First-principles data

| crystal | symmetry | case | theory | remark | result | experiment |
|---|---|---|---|---|---|---|
| As1 Mg2 Na2 P1 | P4mm | - | HSE | - | computed minimum direct energy gap 2.104 eV | - |
| Cd1 S3 Te1 Zn3 | Cm | +3% uniaxial strain along [100] | r²SCAN | - | computed minimum direct energy gap 0.619 eV | - |
| Hg1 Mg2 O6 Zn3 | P3m1 | - | CAM-B3LYP | - | computed minimum direct energy gap 4.061 eV | - |
| 3R-CuAlO₂ | - | -1% uniaxial strain along [0001] | GLLB-SC | - | computed minimum direct energy gap 4.513 eV | - |
| As1 Ga4 In3 P6 | R3m | +3% biaxial strain in the (0001) plane | HSE | - | computed minimum direct energy gap 1.137 eV; strain-induced change in total energy 20.22 meV/atom; mean biaxial stress (tension positive) 4.476 GPa | - |
| Mg6ZnO7 | R-3m | at 8 GPa | mTASK | - | computed minimum direct energy gap 5.815 eV | - |
| LiYS2 | I41/amd | - | HSEsol+SOC | - | computed minimum direct energy gap 2.735 eV | - |
| Cd1 Cl6 K1 Sb1 | P312 | -2% biaxial strain in the (0001) plane | HISS+SOC | - | computed minimum direct energy gap 4.400 eV; strain-induced change in total energy 2.794 meV/atom; mean biaxial stress (tension positive) -0.705 GPa | - |
| RbSrSb | P4/nmm | on the lattice of RbSrAs | HLE17 | - | computed minimum direct energy gap 2.098 eV | - |
| Al2 In1 Sb3 | I4̄m2 | - | DD-r2SCANH | - | computed minimum direct energy gap 1.509 eV | - |
| Mg1 O6 V2 | C2/m | +1.6% biaxial strain in the (001) plane, other dimensions held | LAK | doubtful: this method may have relaxed the cell to another structure than the given one | computed minimum direct energy gap 3.158 eV | - |
| Br1 I1 Lu2 S2 | Pmm2 | - | DSH+SOC | - | computed minimum direct energy gap 4.347 eV | - |
| CaZnO2 | P3121 | - | vdW-DF-cx | - | computed minimum direct energy gap 2.548 eV | - |
| LiN3 | C2/m | - | WC | - | computed minimum direct energy gap 4.126 eV | - |
| I5 K1 Na4 | Immm | - | GW (G0W0@r2SCAN) | - | computed minimum direct energy gap 5.915 eV | - |
| Ba3 N2 O1 Zn1 | P4/mmm | - | PBEsol+SOC | - | computed minimum direct energy gap 0.324 eV | - |
| Al4P2AsSb | Amm2 | +1.5% biaxial strain in the (001) plane | M06-2X | - | computed minimum direct energy gap 3.484 eV | - |
| Si3CO8 | C2 | - | HSE | - | computed minimum direct energy gap 7.957 eV | - |
| Ca3 S5 Se1 Zn3 | P3m1 | - | HSE | - | computed minimum direct energy gap 2.713 eV | - |
| Na2 O3 Zr1 | C2/c | on the lattice of Na2TiO3 | DD-RSH-CAM | - | computed minimum direct energy gap 7.593 eV | - |
| Al1 As3 Ga1 In1 | P6₃mc | - | TASK | - | computed minimum direct energy gap 1.110 eV | - |
| Ca1 F6 Ge1 | Fm3̄m | on the lattice of CaTiF6 | TASK | - | computed minimum direct energy gap 8.737 eV | - |
| Al2 Ga1 In1 N4 | I4̄2m | - | GLLB-SC | - | computed minimum direct energy gap 3.300 eV | - |
| Al1 Ba1 H1 Sn1 | P3m1 | - | HSE | - | computed minimum direct energy gap 1.657 eV; reciprocal of the direction-averaged inverse hole effective mass 0.217 m0 | - |
| RbMgAgTe2 | I-4m2 | -0.5% uniaxial strain along [001] | GW (G0W0@HSE06) | - | computed minimum direct energy gap 2.869 eV | - |
| F4 H2 K1 Rb1 | I422 | - | PBE0 | - | computed minimum direct energy gap 9.776 eV | - |
| O2 Se1 | Pmc2₁ | - | DFT-LDA | - | computed minimum direct energy gap 3.868 eV | - |
| cubic perovskite BaZrO₃ | - | - | HISS+SOC | - | computed minimum direct energy gap 5.731 eV | smallest direct gap = 4.86 eV (cubic perovskite, UV-visible transmittance) |
| Cu2 O2 Sr1 | I4₁/amd | +1.5% biaxial strain in the (001) plane | HSE | - | computed minimum direct energy gap 3.324 eV | unstrained Cu2 O2 Sr1 (I41/amd): band gap = 3.3 eV |
| In1 N4 Sc3 | Cmmm | +4.5% biaxial strain in the (001) plane, other dimensions held | HSE | - | computed minimum direct energy gap 1.730 eV | - |
| Bi2O2Se | I4/mmm | +1.5% biaxial strain in the (110) plane | WC | - | computed minimum direct energy gap 1.290 eV | - |
| Ge2 O8 Ti1 Zr1 | Immm | at 5 GPa | SCAN0 | - | computed minimum direct energy gap 4.333 eV | - |